Computed values

[MS2] (110)-oriented BC2N surface [P222_1], 5.1 Å film (remark: doubtful: it includes the strain energy of another functional's geometry): surface energy = 2.3 J m⁻²
[PBEsol] NbSiAs [P4/nmm], Ta_Nb defect, 1 in 8: energy of substitution = 0.3 eV
[revPBE] Zn2HgSeTe2 [P3m1]: calculated HOMO-LUMO energy gap ΔE_HL = 0.124 eV
[MACE-MPA-0 (machine-learned potential)] CoNiSi [F-43m], (110) surface, 9.5 Å film: surface energy = 1.5 J m⁻²
[PBEsol+D3] In3AlGa2N6 [Cm]: hole effective mass (harmonic mean over directions) = 0.210 m0, ΔE_mix vs. R3m InGaN2 and R3m InAlN2 = -0.784 meV/atom
[PBE] HfSnO4 [Cmmm]: heat of formation = -2.5 eV/atom
[PBE+D3(BJ)] W4Se7S [R3m], ultrathin sheet, 1 layer: hole effective mass (harmonic mean over directions) = 0.448 m0
[HSEsol] epsilon-indium monoselenide: calculated bandgap = 1.0 eV; vs expt.: band gap = 1.31 eV (4 K, near-band-edge photoluminescence peak)
[LDA] PtNi3 [C2/c], (001) surface, 5.5 Å film: near-Fermi-level density of states (DOS, window half-width ≈ 0.2 eV) = 1.742 states/eV per atom, near-E_F spin polarization = -71.58 %, maximum local spin moment = 0.779 Bohr magnetons
[LDA] PdSe2 [Pa-3], Cl substituting for Se, 12.5% Cl: near-Fermi-level density of states (DOS, window half-width ≈ 0.4 eV) = 0.554 states/eV per atom
[LDA] Mo [Im-3m], (110) surface, 13.2 Å film: work function φ = 4.9 eV; vs expt.: work function = 4.95 eV ((110) face)
[PBE+D3(BJ)] (001)-oriented body-centered tetragonal indium surface, 10.8 Å film: work function φ = 4.0 eV; vs expt.: In (tetragonal, I4/mmm): work function = 4.12 eV
[PBE+D3(BJ)] GeSSe [P3m1], sheet, 2 layers: energy of cleavage = 0.4 J m⁻²
[PBE] In4Ga4P2Sb5As [Fmm2]: heat of formation = -0.1 eV/atom
[PBE+D3(BJ)] Si5C3Ge2 [Cm], neutral Ge-on-Si antisite (site 5 of 5), 30-atom cell: near-Fermi-level density of states (DOS, window half-width ≈ 0.4 eV) = 0.215 states/eV per atom
[PBEsol] double perovskite strontium magnesium molybdate [I4/m]: volume = 12 Å³/atom; vs expt.: Sr2MgMoO6 (P-1): volume = 12.29 Å³/atom (diffraction)